{"compound": "D022 NbAl₃", "method": "optB88-vdW//rev-vdW-DF2", "formation energy from the elements [eV atom⁻¹]": -0.42}
{"compound": "ScI₃", "space_group": "R3̄", "method": "r2SCAN+rVV10//rev-vdW-DF2", "remark": "not checked against measurements; counts from a magnetic state of an element, which rev-vdW-DF2 finds nonmagnetic", "formation energy from the elements (from solid Sc and I₂ gas) [eV atom⁻¹]": -1.74}
{"compound": "VC", "space_group": "Fm3̄m", "method": "PBEsol on rescaled r2SCAN geometries", "remark": "run without spin, though r2SCAN would give the crystal moments", "formation energy from the elements [eV atom⁻¹]": -0.53, "measured": "formation enthalpy = -100.9 kJ/mol, or -0.5229 eV/atom (NaCl type)"}
{"compound": "PtI₃", "space_group": "C2/c", "method": "rev-vdW-DF2", "remark": "not checked against measurements", "formation energy from the elements (from solid Pt and I₂ gas) [eV atom⁻¹]": -0.43}
{"compound": "Ti3P", "space_group": "P42/n", "method": "rev-vdW-DF2", "remark": "not checked against measurements", "formation energy from the elements (from solid Ti and black phosphorus) [eV atom⁻¹]": -0.89}
{"compound": "ε-Ti2N", "space_group": "P42/mnm", "method": "optB88-vdW//rev-vdW-DF2", "remark": "not checked against measurements", "formation energy from the elements [eV atom⁻¹]": -1.44, "measured": "formation enthalpy = -397.4 kJ/mol (handbook value quoted as experimental)"}
{"compound": "hexagonal TiB₂", "method": "RPBE//rev-vdW-DF2", "remark": "not checked against measurements", "formation energy from the elements [eV atom⁻¹]": -1.04, "measured": "formation enthalpy = -298.9 kJ/mol, or -1.033 eV/atom (SHS calorimetry)"}
{"compound": "TiAl₃", "space_group": "I4/mmm", "method": "optB86b-vdW on r2SCAN geometries", "formation energy from the elements [eV atom⁻¹]": -0.40, "measured": "TiAl3 (DO22, I4/mmm): formation enthalpy = -146.4 kJ/mol (298 K)"}
{"compound": "Sc2Al", "space_group": "P63/mmc", "method": "RPBE//rev-vdW-DF2", "formation energy from the elements [eV atom⁻¹]": -0.35}
{"compound": "Rh₂Al₅", "space_group": "P6₃/mmc", "method": "optB88-vdW//rev-vdW-DF2", "formation energy from the elements [eV atom⁻¹]": -0.75}
{"compound": "Pt₃O₄", "space_group": "Pm3̄n", "method": "optB88-vdW//rev-vdW-DF2", "remark": "not checked against measurements; open d shells are described poorly without a U", "formation energy from the elements [eV atom⁻¹]": -0.61, "measured": "Pt3O4 (phase not stated): formation enthalpy = -39 kcal/mol, or -0.242 eV/atom (298 K)"}
{"compound": "WOI3", "space_group": "Pnnm", "method": "optB88-vdW//rev-vdW-DF2", "remark": "not checked against measurements; open d shells are described poorly without a U", "formation energy from the elements (from solid W and O₂ gas and I₂ gas) [eV atom⁻¹]": -1.03}
{"compound": "α-WB", "space_group": "I4₁/amd", "method": "optB88-vdW//rev-vdW-DF2", "remark": "not checked against measurements", "formation energy from the elements [eV atom⁻¹]": -0.31, "measured": "formation enthalpy = -66.1 kJ/mol, or -0.343 eV/atom (tetragonal, 298 K)"}
{"compound": "RuZn3", "space_group": "I4/mmm", "method": "rev-vdW-DF2", "remark": "not checked against measurements", "formation energy from the elements [eV atom⁻¹]": -0.13}
{"compound": "Nb₄O₅", "space_group": "P4₂/nmc", "method": "RPBE//rev-vdW-DF2", "remark": "not checked against measurements; open d shells are described poorly without a U", "formation energy from the elements [eV atom⁻¹]": -1.97}
{"compound": "MoBr4", "space_group": "C2/m", "method": "RPBE//rev-vdW-DF2", "remark": "not checked against measurements; open d shells are described poorly without a U", "formation energy from the elements (from solid Mo and Br₂ gas) [eV atom⁻¹]": -0.46}